## rutile nickelous fluoride (P4_2/mnm)
LDA results
unit-cell edge length a: 4.545 Å
cell parameter along the c axis: 2.991 Å
experiment: a = 4.65, c = 3.084 Å (diffraction)

## marcasite-type iron diselenide (Pnnm)
r2SCAN0 results
unit-cell edge length a: 4.781 Å
lattice constant b: 5.820 Å
cell parameter along the c axis: 3.628 Å
experiment: a = 4.8, b = 5.782, c = 3.583 Å (diffraction, on the paper's own axes)

## orthorhombic dicobalt silicate (Pnma)
BEEF-vdW results
unit-cell edge length a: 10.424 Å
lattice constant b: 6.049 Å
cell parameter along the c axis: 4.851 Å
experiment: a = 10.287, b = 5.989, c = 4.778 Å (55 K, diffraction, on the paper's own axes)

## D022 titanium trialuminide
LDA results
unit-cell edge length a: 3.779 Å
cell parameter along the c axis: 8.484 Å
experiment: a = 3.846, c = 8.594 Å (D0_22)

## alpha-calcium silicon nitride
LAK results
unit-cell edge length a: 5.146 Å
lattice constant b: 10.237 Å
cell parameter along the c axis: 14.794 Å
experiment: a = 5.123, b = 10.207, c = 14.823 Å (150 K, diffraction, on the paper's own axes)

## B1 lanthanum mononitride
RPBE results
unit-cell edge length a: 5.348 Å
experiment: a = 5.299 Å (powder X-ray diffraction)

## orthorhombic heptachromium tricarbide (Pnma)
revPBE+D3 results
unit-cell edge length a: 4.432 Å
lattice constant b: 6.856 Å
cell parameter along the c axis: 11.917 Å
experiment: a = 4.526, b = 7.01, c = 12.142 Å (diffraction, on the paper's own axes)

## hexagonal BaV6O11 (P6_3/mmc)
PBE0 results
unit-cell edge length a: 5.826 Å
cell parameter along the c axis: 13.298 Å

## monoclinic Tl2Hg3Se4 (C2/c)
MS2 results
unit-cell edge length a: 12.064 Å
lattice constant b: 6.940 Å
cell parameter along the c axis: 13.368 Å
unit cell parameter beta: 116.36 deg

## monoclinic WO2 (P21/c)
vdW-DF2 results
unit-cell edge length a: 5.703 Å
lattice constant b: 5.007 Å
cell parameter along the c axis: 5.803 Å
unit cell parameter beta: 120.21 deg
experiment: a = 4.86, c = 2.77 Å (distorted rutile, rutile-type tetragonal cell of distorted structure, on the paper's own axes)

## disodium sulfate-V
r2SCAN+rVV10 results
unit-cell edge length a: 5.823 Å
lattice constant b: 9.641 Å
cell parameter along the c axis: 12.211 Å
experiment: a = 5.868, b = 9.829, c = 12.302 Å (diffraction, on the paper's own axes)

## orthorhombic thallium lead triiodide (Cmcm)
HSE06 results
unit-cell edge length a: 4.677 Å
lattice constant b: 15.458 Å
cell parameter along the c axis: 11.900 Å
experiment: a = 4.625, b = 14.885, c = 11.857 Å (diffraction, on the paper's own axes)